Simulation summary

With r²SCAN+rVV10, we obtain for BaNdBi6 (space group Fm-3m) a ΔE$_{f}$ of -0.5 eV atom⁻¹.
Calculations on Mo$_{2}$Sb$_{3}$O$_{9}$(BO$_{3}$) (space group P1) with r²SCAN yield a ΔE$_{f}$ of -1.8 eV atom⁻¹.
With r²SCAN+rVV10, we obtain for Sr$_{3}$Hg$_{2}$ (space group P4/mbm) a ΔE$_{f}$ of -0.5 eV atom⁻¹.
With r²SCAN, we obtain for Rb$_{2}$ZnTiO$_{4}$ (space group Cmc2$_{1}$) a ΔE$_{f}$ of -2.4 eV atom⁻¹.
Calculations on CaTaO2N (space group Cc) with r²SCAN yield a ΔE$_{f}$ of -2.6 eV atom⁻¹.
Calculations on bismuth ferrite (space group Cc) with r²SCAN yield a ΔE$_{f}$ of -1.5 eV atom⁻¹.
Calculations on Tc$_{2}$Os (space group P6$_{3}$/mmc) with r²SCAN yield a ΔE$_{f}$ of -0.1 eV atom⁻¹.
With r²SCAN, we obtain for Si$_{2}$S$_{3}$ (space group P$\bar{3}$1m) a ΔE$_{f}$ of -0.7 eV atom⁻¹.
Calculations on sodium yttrium fluoride (space group P3) with r²SCAN+rVV10 yield a ΔE$_{f}$ of -4.1 eV atom⁻¹. In experiments on NaYF4 (alloy, P-6), the formation enthalpy is -2311 kJ/mol, or -3.992 eV/atom (298 K, oxide melt solution calorimetry).
Calculations on CuPt$_{2}$S$_{4}$ (space group P2/m) with r²SCAN yield a ΔE$_{f}$ of -0.4 eV atom⁻¹.
Calculations on Li4H (space group R-3m) with r²SCAN yield a ΔE$_{f}$ of -0.1 eV atom⁻¹.
Calculations on ScTiTaO$_{6}$ (space group C2/m) with r²SCAN yield a ΔE$_{f}$ of -3.4 eV atom⁻¹.
Calculations on LaAu$_{2}$Si$_{2}$ (space group I4/mmm) with r²SCAN yield a ΔE$_{f}$ of -0.7 eV atom⁻¹.
With r²SCAN+rVV10, we obtain for hexagonal tantalum disilicide a ΔE$_{f}$ of -0.5 eV atom⁻¹. In the lab, it shows a formation enthalpy of -116 kJ/mol (298 K).
With r²SCAN, we obtain for Tm3ScNi8Sn4 (space group Pmm2) a ΔE$_{f}$ of -0.5 eV atom⁻¹.
With GGA-PBE, we obtain for TiMo (space group Cmmm) a ΔE$_{f}$ of -0.1 eV atom⁻¹.